First-principles data

SnO (Pmn21, no. 31), (010) biaxial strain, ε = -3%
functional: rVV10
lowest ω_opt(Γ) (< 0 if imaginary): 92.02 1/cm

fluorite-type CoSi2 (Fm-3m, no. 225), (110) biaxial strain, ε = +1.6%
functional: PBEsol
lowest ω_opt(Γ) (< 0 if imaginary): 323.9 1/cm

GeSi3 (Pmn21)
functional: PBEsol
lowest ω_opt(Γ) (< 0 if imaginary): 96.01 1/cm

WC-type ZrS (P-6m2)
functional: LDA
lowest ω_opt(Γ) (< 0 if imaginary): 323.4 1/cm

hcp Al
functional: PBEsol
lowest ω_opt(Γ) (< 0 if imaginary): 137.3 1/cm

Si5GeSb8 (Pm)
functional: PET-OMat-S (machine-learned potential)
lowest ω_opt(Γ) (< 0 if imaginary): -49.51 1/cm

CsKAgScCl6 (F-43m, no. 216)
functional: PET-OMAD-S (machine-learned potential)
lowest ω_opt(Γ) (< 0 if imaginary): -40.59 1/cm

defect chalcopyrite CdGa2S4 (I-4)
functional: PBEsol
lowest ω_opt(Γ) (< 0 if imaginary): 81.34 1/cm
ε_∞ (isotropic average): 6.099
orientationally averaged refractive index in the long-wavelength limit: 2.470
signed birefringence (n_ε − n_ω): -0.001
lab value: electronic permittivity 6.2 (along c, 300 K), refractive index 2.3 (in the basal plane)

ThPt2Si2 (P4/nmm), -3% biaxial strain in the (001) plane, other dimensions held
functional: r2SCAN
lowest ω_opt(Γ) (< 0 if imaginary): 83.71 1/cm

TaW2 (Fmmm, no. 69), (001) biaxial strain, ε = +1.2%
functional: PBE
lowest ω_opt(Γ) (< 0 if imaginary): 118.9 1/cm

SnPtSe4, two-dimensional crystal
functional: PET-OMAD-S+D3(BJ) (machine-learned potential)
lowest ω_opt(Γ) (< 0 if imaginary): 74.38 1/cm

ZnGeN2 (P-6m2, no. 187)
functional: PBE+D3(BJ)
lowest ω_opt(Γ) (< 0 if imaginary): -222.5 1/cm